Q: What does LDA give for CaScS₂ (No. 166) (compare: mixture)?
A: The LDA equilibrium volume is 18.63 A^3/atom and the energy of formation ΔE_f (DFT-LDA) is -2.179 eV per atom.

Q: What does LDA give for ScCoRuSi (F-43m) (compare: mixture)?
A: The LDA equilibrium volume is 12.63 A^3/atom and the energy of formation ΔE_f (DFT-LDA) is -0.734 eV per atom.

Task: estimate the LDA result for Pt₅Ga₃ (No. 65) (compare: mixture).
Answer: LDA equilibrium volume 14.37 A^3/atom and energy of formation ΔE_f (DFT-LDA) -0.571 eV per atom
As measured, it has a volume of 14.74 Å³/atom (diffraction).

Task: estimate the LDA result for Fe₄BAs₂ (No. 140) (compare: mixture).
Answer: LDA equilibrium volume 10.68 A^3/atom, energy of formation ΔE_f (DFT-LDA) -0.213 eV per atom and highest LDA on-site magnetic moment 0.64 Bohr magnetons

Task: estimate the LDA result for Ta₃In₂C₂ (No. 164) (compare: mixture).
Answer: LDA equilibrium volume 14.97 A^3/atom and energy of formation ΔE_f (DFT-LDA) -0.475 eV per atom